DFT results

tetragonal cadmium indium selenide (I4̄2m), (101)-oriented surface, 15.5 Å film | PBE+D3 | theoretical direct gap E_g,dir 0.898 eV [expt.: bulk CdIn2Se4 (pseudocubic, P-42m): smallest direct gap = 1.72 eV (300 K, optical)]
rhombohedral Mg₂CdZnO₄ (magnesium cadmium zinc oxide) (R3m), (112̄0)-oriented surface, 7.8 Å film | GGA-PBE | theoretical direct gap E_g,dir 1.360 eV
aluminium antimonide, (110)-oriented surface, 6.6 Å film | SCAN | theoretical direct gap E_g,dir 0.630 eV [expt.: bulk AlSb (F-43m): smallest direct gap = 2.3 eV]
orthorhombic hafnium zirconate (Pmmn), (010)-oriented surface, 7.1 Å film | GGA-PBEsol | theoretical direct gap E_g,dir 3.536 eV
wurtzite gallium(III) phosphide, (101̄0)-oriented surface, 6.6 Å film | HSE06@PBE | theoretical direct gap E_g,dir 2.390 eV [expt.: GaP (P63mc): band gap = 2.19 eV (nanostructure, film, 10 K, photoluminescence excitation)]
Ge2NI (Pmn21) | GGA-PBE | theoretical direct gap E_g,dir 0.949 eV
tetragonal gamma-lithium metaaluminate, (001)-oriented surface, 6.3 Å film | HSE06@PBE | theoretical direct gap E_g,dir 5.519 eV
MgZn₂O₃ (magnesium zinc oxide), (010) surface slab, about 15 Å thick ({110} on the underlying cubic axes), with Cd for the outermost Zn | GGA-PBE | theoretical direct gap E_g,dir 0.948 eV
zinc-blende GaN (F-43m), (110) surface, 8.0 Å film | HSE06@PBE | theoretical direct gap E_g,dir 2.645 eV [expt.: bulk GaN (zincblende, F-43m): band gap = 3.23 eV (298 K)]
tetragonal SnCd₂F₆ (tin cadmium fluoride) (I4/mmm) | GGA-PBE | theoretical direct gap E_g,dir 2.751 eV
orthorhombic HgCd₂SSe₂ (Imm2), (100)-oriented surface, 8.5 Å film | HSE06@PBE | theoretical direct gap E_g,dir 1.888 eV
rhombohedral SnMgSSe (R3m), (112̄0)-oriented surface, 7.8 Å film | HSE06@PBE | theoretical direct gap E_g,dir 1.969 eV
monoclinic W₂Se₃Te (C2/m), two-dimensional structure, 2 layers | GGA-PBE | theoretical direct gap E_g,dir 1.296 eV
rhombohedral SnPbSSe (R3m), (112̄0)-oriented surface, 8.5 Å film | DFT-LDA | theoretical direct gap E_g,dir 1.123 eV
monoclinic Ge₃STe₂ (Cm), (010)-oriented surface, 4.0 Å film | GGA-PBE | theoretical direct gap E_g,dir 0.931 eV
LiNbO2 (P63/mmc), (11-20) surface, 7.3 Å film | HSE06@PBE | theoretical direct gap E_g,dir 0.887 eV
wurtzite CdS (P63mc), (11-20) surface, 12.4 Å film | GGA-PBEsol | theoretical direct gap E_g,dir 1.636 eV [expt.: bulk CdS (greenockite, P63mc): band gap = 2.4 eV]
hexagonal lanthanum(III) oxide (P3̄m1), (0001)-oriented surface, 6.2 Å film | r2SCAN+D3(BJ)-ATM | theoretical direct gap E_g,dir 4.519 eV [expt.: La2O3 (C-form, Ia-3): optical gap = 5.6 eV (film, onset of strong absorption, UV absorption edge)]
Mg4S2SeTe (P3m1) | HSE06@PBE | theoretical direct gap E_g,dir 2.216 eV
hexagonal boron nitride (P6̄m2), two-dimensional structure, 2 layers | rev-vdW-DF2 | theoretical direct gap E_g,dir 4.514 eV [expt.: BN (hexagonal (layered), P63/mmc): smallest direct gap = 6.42 eV (film, 300 K, photocurrent excitation spectroscopy)]
Li3Al2GaO6 (P31m), (10-10) surface, 13.9 Å film | HSE06@PBE | theoretical direct gap E_g,dir 3.469 eV
β-caesium chloride | HSE | theoretical direct gap E_g,dir 6.380 eV [expt.: CsCl (Pm-3m): band gap = 8.3 eV]
monoclinic Na₃In₂CoO₆ (sodium indium cobalt oxide) (C2/m), (010)-oriented surface, 4.7 Å film | HSE | theoretical direct gap E_g,dir 2.600 eV
monoclinic Sn₅S₇Se₃ (Cm), two-dimensional structure, 1 layer | optB88-vdW | theoretical direct gap E_g,dir 0.996 eV